## 3R-MoS₂ (R3m), freestanding sheet, 1L nanosheet
non-SCC DFTB+LJ (tight binding) results
theoretical band gap: 1.93 eV

## rock salt PbTe
HSE06 hybrid DFT results
theoretical band gap: 1.26 eV
lab value: band gap = 0.19 eV (rock salt, 4 K, earlier experiment)

## Li₄NI (R3̄m)
DFT (PBE) results
formation energy: -0.67 eV per atom

## zinc blende SiGe (F4̄3m), (110) slab, d_slab = 15.7 Å, hydrogen termination
DFT (PBEsol) results
theoretical smallest direct gap: 0.772 eV

## 2H-AlP, (101̄0) slab, t_film = 13.4 Å
DFT-LDA results
electron affinity: 4.14 eV

## Ca₂BaAs₂ (Cmc2₁)
SevenNet-l3i5 (machine-learned potential) results
volume: 31.7 Å³ per atom

## Zn₃HgS₄ (P4̄m2), +1.2% biaxial strain in the (001) plane, indexed on the ordered cell
HSE06@PBE results
theoretical widest gap near the Fermi level: 2.265 eV
theoretical gap between filled and empty levels: 2.265 eV

## Sc₂YN₃ (P3̄m1), (101̄0) slab, t_film = 8.5 Å
DFT (PBEsol) results
work function: 3.67 eV

## Cs2SiF6 (Fm-3m), (110) surface, 12.5 Å film
vdW-DF2 results
ionization energy: 8.10 eV

## HfPdSi (Pnma), (010) surface, 7.7 Å film
DFT-LDA results
remark: doubtful: it includes the strain energy of another functional's geometry
surface energy: 2.66 J/m²

## TiSrO₃ (Pm), Bi_Ti defect, on 1 of 6 sublattice sites
DFT (PBE) results
net spin moment of the cell: 0.999 μB
largest spin moment on one atom: 0.199 μB

## Co₃IrSi₄ (R3), V_Si⁰ defect (next to 6 Co, 1 Ir and 6 Si), 32 atoms per supercell
DFT (PBEsol) results
remark: doubtful: the moment doesn't fit the electron count, so bands are partly filled on this k-mesh
net spin moment of the cell: 2.523 μB
largest spin moment on one atom: 0.293 μB

## ZnCdMgO₃ (P3m1), (112̄0) slab, t_film = 9.3 Å
MACE-MPA-0 (machine-learned potential) results
surface energy: 1.26 J/m²

## Sn₃SiGe₄ (P4̄3m), Al_Si defect, on 1 of 4 sublattice sites
DFT (PBEsol) results
lattice constant a: 5.980 Å
mean distance from the doped site to its 4 nearest neighbours: 2.506 Å
change in volume per atom: 0.543 %

## CoCu (P-6m2), (11-20) surface, 7.4 Å film
DFT (PBE) results
remark: doubtful: it includes the strain energy of another functional's geometry
surface energy: 2.37 J/m²

## WZrN₂O₂ (Pc), (010) slab, t_film = 15.3 Å
DFT (PBE) results
electron affinity: 4.90 eV